Computed values

r²SCAN predicts that the (11-20) surface of Co2Cu3Al2 (R3m) (3.9 Å film) has a work function φ of 4.50 eV.
BEEF-vdW gives Bi on the Pb site (Bi_Pb) (next to 6 Te) in Pb₃Sn₃SeTe₅ (No. 10) (sublattice concentration 1/6) a calculated occupied-unoccupied gap of 0.000 eV.
MACE-MPA-0 (machine-learned potential) gives Se on the O site (Se_O) (next to 1 Ti and 3 Zn) in Zn₂TiO₄ (No. 95) (sublattice concentration 1/16) a substitutional energy of 3.85 eV.
PET-OMAD-S (machine-learned potential) gives the (100) surface of Ca2PdH4 (I4/mmm) (5.3 Å film) a surface energy per unit area of 1.02 J/m².
PET-MAD-S 1.6 (machine-learned potential) predicts that the (100) surface of MgHg4SeTe4 (Imm2) (9.1 Å film) has a surface energy per unit area of 0.22 J/m².
r²SCAN gives LaAu₂(110) (No. 74) (7.8 Å thick layer) a work function φ of 3.35 eV.
GW (G0W0@r²SCAN) gives ordered Cd₂Ge₀.₅Si₀.₅O₄ (No. 10) a calculated largest energy gap near the Fermi level of 2.211 eV and a calculated occupied-unoccupied gap of 2.211 eV.
DD-r²SCANH predicts that a neutral Se vacancy (V_Se) (site 4 of 5) in ordered CdSe₀.₆₂₅Te₀.₃₇₅ (No. 156) (periodic cell with 48 atoms) has a calculated largest energy gap near the Fermi level of 1.358 eV and a calculated occupied-unoccupied gap of 1.358 eV.
HSE06 predicts that Mg₂Pd₃Sn(101̄0) (No. 164) (11.7 Å thick layer) has an average DOS within approximately ±0.2 eV of the Fermi level of 0.305 states/eV per atom.
MS0 predicts that Br substituting for S (site 1 of 2) in Cs2Ni3S4 (P63/mmc) (1 in 16) has a net spin magnetisation per cell of 1 μB and a largest on-site spin moment of 0.312 μB.
PBEsol predicts that a (100)-oriented film of MoCo₂Pt (about 7 Å thick, with nickel in place of the outermost cobalt) has an average DOS within approximately ±0.2 eV of the Fermi level of 1.132 states/eV per atom, a spin polarisation in the vicinity of the Fermi level of -10.99 % and a largest on-site spin moment of 0.872 μB.
v2-sregTM gives MnCoGe (No. 194) an average DOS within approximately ±0.4 eV of the Fermi level of 0.719 states/eV per atom, a spin polarisation in the vicinity of the Fermi level of -10.00 % and a largest on-site spin moment of 2.687 μB. When it is measured, the ordered moment is 2.4 μB (hexagonal Ni2In-type, for Mn, NMR).